First-principles data

| compound | symmetry | case | functional | remark | result | lab value |
|---|---|---|---|---|---|---|
| ZrSnSe4 | - | freestanding sheet | DFT-HSE06 | - | computed Eg 0.4 eV | - |
| SnO2(001) surface | Pnma | t_film = 11.3 Å | DFT-HSE06 | - | electron affinity 6.2 eV | SnO2 (P42/mnm): electron affinity 4.5 eV |
| orthorhombic Sb2S3 | - | Be_Sb (5-fold site), 1/16 substitution | DFT-HSE06 | doubtful: it includes the strain energy of another functional's geometry | ΔE_sub 0.2 eV | - |
| Ta4GaGeC2 | P-6m2 | - | DFT-r2SCAN | - | electronic density of states near the Fermi level (within about 0.2 eV) 0.353 states/eV per atom | - |
| Ti2RhSi2(100) surface | C2/m | t_film = 8.6 Å | DFT-r2SCAN | - | E_vac − EF 4.1 eV | - |
| Sr2Ni2Pd4Sn | C2 | - | DFT-r2SCAN | - | electronic density of states near the Fermi level (within about 0.4 eV) 0.571 states/eV per atom; modulus of rigidity (Hill average) 27.71 GPa; VRH-averaged elastic modulus E 75.82 GPa; alloy formation enthalpy from the C2/m parent compounds Sr2Pd6Sn and Sr2Ni6Sn 26.22 meV atom⁻¹; Poisson's ratio νH in the Hill approximation 0.368; longitudinal sound speed in the polycrystalline material 4.047 km s⁻¹ | - |
| Ba2AgGa4Ge3 | P-4m2 | V_Ba^0, 30-atom simulation cell, with respect to the elemental phases | DFT-PBEsol | - | formation energy 2.9 eV | - |
| LaPt2Ga | P63/mmc | - | BEEF-vdW | doubtful: it includes the strain energy of another functional's geometry | formation energy per atom -1.0 eV atom⁻¹ | - |
| Al3Sb2As | Cmcm | - | rSCAN | - | computed Eg 0.0 eV | - |
| ordered Zr0.5Ti0.5As(11-20) surface | R3m | t_film = 3.7 Å | BLYP | doubtful: it includes the strain energy of another functional's geometry | γ_surf 0.8 J/m² | - |
| PdNiIn2 | Fm-3m | Pd_Ni^0, 32-atom simulation cell, with respect to the elemental phases | DFT-r2SCAN | - | formation energy -1.0 eV | - |
| LuVO4 | C2/c | Rh_V, 1/4 substitution | r2SCAN+D3(BJ)-ATM | doubtful | computed largest spacing between adjacent energy levels near the Fermi level 0.975 eV | undoped LuVO4 (I41/amd): band gap 3.76 eV (optical absorption) |
| CuAg2InTiSe4 | P-42m | - | M06-SX | doubtful | hole effective mass mh* harmonically averaged over directions 1.169 m_e | - |
| Hf2AgCu | P4mm | Zn_Ag, 1/8 substitution | r2SCAN+rVV10 | - | electronic density of states near the Fermi level (within about 0.4 eV) 0.476 states/eV per atom | - |
| MgTa2O6 | P42/mnm | Mo_Mg, 1/4 substitution | DFT-HSE06 | - | computed largest spacing between adjacent energy levels near the Fermi level 2.140 eV; computed energy of the lowest unoccupied state relative to the highest occupied state 0.815 eV; M_tot per cell 2 μ_B | MgTa2O6 (P42/mnm): optical gap 4.28 eV (at an unstated temperature, from the absorption edge in transmission, on a single crystal) |
| Hf2TaGe2 | P4/mbm | - | optB86b-vdW | - | electronic density of states near the Fermi level (within about 0.2 eV) 0.396 states/eV per atom | - |